Compound  Symmetry  Case  Method  Remark  Calculated smallest direct gap [eV]  observed
Li5F3Cl2  R-3m  at 3 GPa  rev-vdW-DF2  -  4.697  -
wurtzite BeO  P63mc  +1% uniaxial strain along [11-20]  GW (G0W0 from PBE)  -  10.29  unstrained BeO (bromellite, P63mc): band gap 10.2 eV
double perovskite MgLa2TiO6  -  at 12 GPa  hybrid DFT (HSE06)  -  4.979  -
diamond (carbon)  -  -1.5% biaxial strain parallel to (001)  hybrid DFT (HSE06)  -  6.923  unstrained C (diamond, Fd-3m): smallest direct gap 7.3 eV (298 K)
Zn2Ge3Pb3O8  P4mm  -  rev-vdW-DF2  -  0.643  -
In2Ga2AlN5  C2221  +1% [010] uniaxial strain  AM05  -  0.731  -
2H-aluminum phosphide  -  +3% [11-20] uniaxial strain, lateral dimensions fixed  hybrid DFT (HSE06)  -  2.905  unstrained AlP (zincblende, F-43m): smallest direct gap 3.62 eV (300 K, excitonic gap, photoluminescence)
SiO2  Pna21  +1.5% biaxial strain in the (001) plane  SCAN  -  6.126  unstrained SiO2 (P42/mnm): optical gap 8.75 eV (single crystal, 290 K, optical absorption threshold)
lead titanate  P4mm  -  PW91  -  2.226  -
InGaAl2N4  Cm  +1% biaxial strain parallel to (001)  HSE06@PBE  -  2.888  -
AgBi2S3Br  P21/m  -2.4% [100] uniaxial strain  hybrid DFT (HSE06)  -  1.941  -
ordered In0.5Ga0.5N  P3m1  at 3 GPa  GW (G0W0 from LDA)  -  1.102  In0.5Ga0.5N (alloy, wurtzite, P63mc): band gap 1.75 eV (film, 295 K, optical absorption)
Mg2SnSiO6  R3  -  DFT (r2SCAN)  -  4.360  -
BaPbSn2O6  P4/mmm  constrained to the BaPbTi2O6 lattice  r2SCAN0  -  6.081  -
KLaSn2O6  I-42m  -  hybrid DFT (HSE06)  -  3.365  -
ordered W0.25Mo0.75S2  P-6m2  -2.4% biaxial strain parallel to (0001)  TPSS  -  1.677  -
BaCaTi2O6  P4/mmm  -  HSEsol  -  3.465  -
ordered Zr0.75Ti0.25O2  Amm2  at 4 GPa  HSEsol  -  4.440  -
rutile GeO2  P42/mnm  -  DFT-LDA  -  1.276  band gap 4.68 eV (rutile, 10 K, optical absorption)
Bi2O3  Fdd2  -  HSEsol  -  2.862  Bi2O3 (β, tetragonal, P-421c): band gap 2.58 eV
beta-Mg3As2  P-3m1  -  hybrid DFT (HSE06)  -  1.709  Mg3As2 (cubic, Ia-3): band gap 2.6 eV
HfTiGe2O8  I-4  -  AM05  -  2.586  -
Hg3Cd4SeTe6  Cm  -  PBE+D3  doubtful: the gap is so narrow that the bands may be crossed or inverted  0.100  -
ordered Cd0.5Zn0.5Se  R3m  -  HSE06+D3(BJ)  -  1.603  Cd0.5Zn0.5Se (alloy, F-43m): band gap 2.1 eV (experimental value quoted from Adachi's 2009 compilation)